1. Hf3Mg2GeO10 in Cm, monoclinic: MACE-MPA-0 (machine-learned potential) shear modulus (VRH average) 61.24 GPa, Young's modulus (Voigt–Reuss–Hill average) 159.0 GPa, frequency of the highest optical mode at Γ in the computed cell 695.5 1/cm, MgGe2O5–MgHf2O5 mixing energy (Cmcm endmembers as reference) 28.46 meV/atom, VRH Poisson's ratio 0.298, polycrystalline longitudinal sound velocity 5.712 km/s
2. RhW3 in Immm, orthorhombic: r2SCAN+rVV10 (remark: doubtful: it includes the strain energy of another functional's geometry) heat of formation 0.17 eV atom⁻¹
3. InTi3B in Pm-3m, cubic: optB88-vdW mean density of states in a window of roughly ±0.2 eV centred on EF 0.755 states/eV per atom
4. PtMo in P-6m2, hexagonal: optB88-vdW lowest q = 0 optical phonon frequency ν_opt (minus sign if imaginary) 142.2 1/cm
5. SnZn2Ti in P4/mmm, tetragonal: PBEsol lowest q = 0 optical phonon frequency ν_opt (minus sign if imaginary) 109.2 1/cm, phonon-limited basal-plane resistivity at 300 K 9.078 uOhm cm, phonon-limited electrical resistivity ρc at 300 K 10.29 uOhm cm, electron-phonon coupling strength λ 0.167, conduction-electron mean free path at 300 K 16.93 nm
6. RhCoIr2Ba2B4 in C222, orthorhombic: rev-vdW-DF2 volume 16.8 Å^3/atom
7. CuBa2LiO4 in P4/mmm, tetragonal: optB88-vdW volume 15.6 Å^3/atom
8. GaInCu2Te4 in I-42m, tetragonal: r2SCAN lattice parameter along the a axis 6.141 Å, cell length c 12.21 Å, ρ_calc 5.928 g/cm³, average nearest-neighbor distance 2.618 Å, shortest Te–neighbor distance in the first coordination shell 2.577 Å, maximum distance from Te to its first-shell neighbors 2.824 Å
9. Hg4BeSe4Te in Imm2: r2SCAN ρ_calc 7.457 g/cm³, average nearest-neighbor distance 2.590 Å, lattice parameter along the a axis 4.220 Å, lattice parameter b 4.259 Å, cell length c 31.10 Å, mean bond length between the Be site and its 4 nearest neighbours 2.432 Å
10. Ca3AsBrCl2 in P4/mmm, tetragonal, on the lattice of Ca3SbBrCl2: r2SCAN+D4 lowest q = 0 optical phonon frequency ν_opt (minus sign if imaginary) 44.07 1/cm, average electronic part of the relative permittivity 4.067, polarization-averaged long-wavelength refractive index 2.017, optical anisotropy Δn (ne − no) -0.044
11. Pd5In in Cmmm: LDA mean density of states in a window of roughly ±0.2 eV centred on EF 0.928 states/eV per atom
12. AlPOSe3 in P1, triclinic: LDA (remark: doubtful: it includes the strain energy of another functional's geometry) heat of formation -0.89 eV atom⁻¹
13. Al2Cu4TiHf in P-6m2, hexagonal: r2SCAN+SOC heat of formation -0.32 eV atom⁻¹
14. CsRbPdH4 in P-4n2: r2SCAN heat of formation -0.34 eV atom⁻¹
15. ZrHf3N4Se2 in Cm, monoclinic: HSE06 theoretical energy band gap 1.35 eV
16. ZnCs2Cl4F in P4/mmm, tetragonal: SevenNet-l3i5 (machine-learned potential) incompressibility 14 GPa
17. Hg4SSe2Te in Pmm2, orthorhombic: r2SCAN heat of formation -0.22 eV atom⁻¹
18. ZnMgSrN2 in I4mm, tetragonal: vdW-DF-cx mean density of states in a window of roughly ±0.2 eV centred on EF 0.052 states/eV per atom
19. H3OBr in R3m, rhombohedral: AFQMC energy of cohesion 3.063 eV atom⁻¹
20. Sn2SiGe in Imm2, orthorhombic: GFN1-xTB (tight binding) incompressibility 68 GPa
21. Pb2Sn2S3Se in Pmmm, orthorhombic: LDA shear modulus (VRH average) 32.43 GPa, Young's modulus (Voigt–Reuss–Hill average) 83.62 GPa, frequency of the highest optical mode at Γ in the computed cell 219.6 1/cm, VRH Poisson's ratio 0.289, polycrystalline longitudinal sound velocity 3.972 km/s, aggregate shear-wave velocity VS 2.162 km/s
22. Cu2AuSbS4 in I-42m, tetragonal: PBEsol lowest q = 0 optical phonon frequency ν_opt (minus sign if imaginary) 10.46 1/cm
23. Sn2ZrS4Se2 in P3m1, trigonal, -3% uniaxial strain along [11-20]: r2SCAN theoretical min. direct gap 1.234 eV
24. Au2BrI in P-421m, tetragonal, -1% uniaxial strain along [110]: evGW0@r2SCAN theoretical energy band gap 2.54 eV
25. Ni2Co2Cr in C2/m, monoclinic: PET-OMat-S (machine-learned potential) incompressibility 172 GPa
26. AlTi in P63/mmc, hexagonal: PBEsol+DMFT max. long-lived d moment (PM state) 0.260 μB, highest instantaneous on-site magnetic moment of the d electrons 1.670 μB, m*/m_band 1.217
27. AlGa6YN8 in P-42m, tetragonal: PBEsol orientationally averaged effective hole mass (harmonic average) 2.114 m_e, shear modulus (VRH average) 75.50 GPa, Young's modulus (Voigt–Reuss–Hill average) 198.0 GPa, single-crystal elastic constant C11 241.5 GPa, single-crystal elastic constant C12 141.1 GPa
28. CsK2SbO4 in I-42m, at 5 GPa: HSE06 theoretical energy band gap 4.84 eV
29. Na2CaHfTe4 in P2/m, -2.4% biaxial strain in the (001) plane: optB88-vdW (remark: doubtful: the gap is so narrow that the bands may be crossed or inverted) theoretical energy band gap 0.07 eV
30. TaCaO3 in Imma, orthorhombic: HSE06 volume 12.3 Å^3/atom
31. Al4P3As in P-4m2, tetragonal, -1% biaxial strain in the (001) plane: DD-RSH-CAM theoretical min. direct gap 2.306 eV
32. anticotunnite Li2O, +0.5% uniaxial strain along [010]: r2SCAN+D4 (remark: without LO-TO splitting) ω_max(Γ) 689 1/cm; vs measured: unstrained Li2O (antifluorite, Fm-3m): highest zone-centre phonon 520 cm⁻¹ (powder, Raman spectroscopy)